Computed values

| Crystal | Space group | System | Functional | Remark | Result | experiment |
|---|---|---|---|---|---|---|
| YAl(BO3)2 | R-3 | - | HSE06 | - | calculated E_g 7.39 eV | - |
| Sr8Ru4WTeO24 | C2/m | (10-3) surface | r2SCAN | may be polar | surface energy 0.96 J/m² | - |
| monoclinic BeB₂O₄ | Pc, No. 7 | - | G0W0 with the Bethe-Salpeter equation (from r2SCAN) | estimated for the indirect exciton, with the direct one at 10.88 eV | calculated optical energy gap from BSE on top of G0W0 10.77 eV | - |
| monoclinic Fe₂O(AsO₄) | C2/c, No. 15 | - | r2SCAN+U | - | max. AM spin splitting 0.42 eV; average altermagnetic (AM) splitting of opposite-spin bands 0.089 eV | - |
| triclinic Al₂NbVTe₆ | P1, No. 1 | - | r2SCAN+rVV10 | - | average volume per atom 29.2 Å3/atom | - |
| SrRu2S5 | Pca21 | - | r2SCAN | - | density ρ 5.16 g/cm3; decomposition energy (negative if stable) 94 meV/atom; cohesive energy (E_coh) 4.69 eV per atom | - |
| orthorhombic SiO(NO₃)₂ | Fmmm, No. 69 | - | r2SCAN+rVV10 | - | enthalpy of formation -0.86 eV per atom | - |
| NiScSe | P21/m | - | r2SCAN+rVV10 | - | enthalpy of formation -1.23 eV per atom | - |
| orthorhombic Sr₆CoRuSi | Cmcm, No. 63 | - | r2SCAN | - | net magnetic moment μ 0.00 μ_B/atom | - |
| orthorhombic Ba₂CuInS₄ | Pna2₁, No. 33 | - | r2SCAN | - | enthalpy of formation -1.54 eV per atom | - |
| orthorhombic SrCuMn₂O₅ | Pbcn, No. 60 | - | r2SCAN+U | - | calculated smallest direct gap 1.19 eV | - |
| monoclinic Mn(SO₄)F | C2/c, No. 15 | - | r2SCAN+U | - | calculated smallest direct gap 0.24 eV | - |
| orthorhombic Zr₃O | Imma, No. 74 | - | r2SCAN | - | average volume per atom 18.0 Å3/atom | Zr3O (R-3c): volume 17.83 Å³/atom (diffraction) |
| rhombohedral Ca₂NI | R3̄m, No. 166 | - | r2SCAN+rVV10 | - | density ρ 4.09 g/cm3; decomposition energy (negative if stable) -84 meV/atom; cohesive energy (E_coh) 4.09 eV per atom | - |
| orthorhombic Ti₂MnNiGeSi | Pmn2₁, No. 31 | double counting: fixed, bands: pbesol, kelvin: 600 | PBEsol+DMFT at 600 K with a fixed double counting | - | proportion of states on the magnetic ions at the poorer edge of the DMFT band gap, defined as 0 if the gap is absent or set by a broad band 0.00 % | - |
| monoclinic MgBe₂H₆ | P2₁, No. 4 | - | r2SCAN | - | net magnetic moment μ 0.00 μ_B/atom | - |